| Crystal | Space group | Case | Functional | Remark | Result | measured |
|---|---|---|---|---|---|---|
| orthorhombic MgHfZnGa | Pmmm | under biaxial strain of +0.75% in the (010) plane | r2SCAN meta-GGA | - | longest Zn bond length in the first coordination shell 2.989 Å; strain perpendicular to the (010) plane -0.514 % | - |
| hexagonal YZrSnC | P-6m2 | - | r2SCAN+SOC | - | D(E) averaged from about 0.2 eV below to about 0.2 eV above EF 0.293 states/eV per atom | - |
| tetragonal TiTa3 | P4/mmm | - | r2SCAN meta-GGA | - | D(E) averaged from about 0.2 eV below to about 0.2 eV above EF 1.560 states/eV per atom; average electron speed at the Fermi level 4.194 10⁵ m/s; polarization-averaged intraband plasma energy 7.358 eV; ab-plane unscreened plasma frequency 7.136 eV; free-carrier plasma energy in the c direction 7.784 eV; (ρλ)_avg over directions 4.664 10⁻¹⁶ Ω m² | - |
| cubic Ti2MoRu | Fm-3m | - | vdW-DF3-opt1 | - | ΔHf -0.41 eV atom⁻¹ | - |
| CdHfZn | I4mm | - | r2SCAN+rVV10 | - | ΔHf -0.11 eV atom⁻¹ | - |
| tetragonal ordered NbW0.5Mo0.5 | P4/mmm | - | MACE-MPA-0 (machine-learned potential) | - | elastic tensor component C44 45.66 GPa; Poisson's ratio from the Hill-averaged bulk and shear moduli 0.369; longitudinal acoustic velocity (polycrystalline average) 5.663 km s⁻¹; isotropic aggregate VS 2.581 km s⁻¹; Debye characteristic temperature from elastic data 337.1 K | - |
| tetragonal MgIn2SnN4 | I-42m | - | r2SCAN meta-GGA | doubtful | average electronic part of the relative permittivity 7.049; orientationally averaged refractive index in the long-wavelength limit 2.655 | - |
| tetragonal CrWSb4 | I422 | - | HSE06 hybrid DFT | - | computed energy gap 0.00 eV | - |
| orthorhombic TaNb2MoP4 | Pmm2 | - | AM05 | - | volume 15.1 Å³ per atom | - |
| orthorhombic germanium ditelluride (GeTe2) | Fdd2 | under biaxial strain of +3% in the (001) plane | DFT (PBEsol) | - | total energy per atom referenced to zero strain 6.262 meV/atom; direction-averaged in-plane stress σip (positive for tension) 0.901 GPa | - |
| orthorhombic Ge2C | Imm2 | - | AM05 | - | D(E) averaged from about 0.2 eV below to about 0.2 eV above EF 0.062 states/eV per atom | - |
| orthorhombic Na4CuNCl2 | Immm | - | PET-OMat-S (machine-learned potential) | - | ΔHf -0.96 eV atom⁻¹ | - |
| rhombohedral PbCd4SeTe4 | R3m | - | PET-OMAD-S+D3(BJ) (machine-learned potential) | without LO-TO splitting | top zone-centre optical mode 182 cm^-1 | - |
| tetragonal Be2TeO | P-4m2 | - | r2SCAN meta-GGA | - | volume 13.6 Å³ per atom | - |
| tetragonal CdIn2SiN4 | I-42m | - | PET-OMat-S (machine-learned potential) | - | shear modulus (VRH average) 65.12 GPa; VRH Young's modulus 168.8 GPa; elastic tensor component C11 205.5 GPa; elastic tensor component C12 104.3 GPa; elastic tensor component C13 114.7 GPa; elastic tensor component C33 168.0 GPa | - |
| hexagonal Y3NiAl5 | P-62m | - | r2SCAN meta-GGA | - | ab-plane electron-phonon resistivity at 300 K 22.76 μΩ-cm; phonon-limited electrical resistivity ρc at 300 K 29.26 μΩ-cm; electron-phonon coupling parameter 0.196; average distance an electron travels between collisions at 300 K 11.15 nm | - |
| orthorhombic CsRb2MgCl5 | Immm | - | PBE0 | - | computed direct gap Eg,dir 6.752 eV | - |
| tetragonal Mg2AgAlSe4 | I-42m | under biaxial strain of +0.8% in the (001) plane | r2SCAN meta-GGA | - | wavenumber of the lowest-lying optical phonon at the Brillouin zone centre (negative if imaginary) 47.92 cm^-1; average electronic part of the relative permittivity 5.044; orientationally averaged refractive index in the long-wavelength limit 2.246; optical anisotropy Δn (ne − no) -0.064 | - |
| tetragonal Sr2AgAl | P4/mmm | - | r2SCAN meta-GGA | - | ΔHf -0.17 eV atom⁻¹ | - |
| 1T-VTe2 | P-3m1 | - | rVV10 | - | volume 26.6 Å³ per atom | VTe2 (C2/m): volume 24.47 Å³/atom (diffraction) |
| monoclinic stannane (SnH4) | C2/c | - | HSE06+D3 | - | computed direct gap Eg,dir 6.743 eV | - |
| hexagonal Ti4SnC2Se | P-6m2 | - | TPSS | - | ΔHf -1.01 eV atom⁻¹ | - |
| NbZr3CN3 | Pmm2 | - | DFT (PBEsol) | - | mass density 7.490 g cm⁻³; nearest-neighbor distance averaged over all atoms 2.245 Å; length of lattice vector a 3.204 Å; unit cell dimension b 4.536 Å; unit-cell parameter c 6.416 Å; average nearest-neighbor distance at the 6-coordinate Nb site 2.256 Å | - |
| triclinic CaZrPbO5 | P-1 | uniaxial [100] strain of +1.2% | DFT (PBEsol) | - | static relative permittivity 37.5 | - |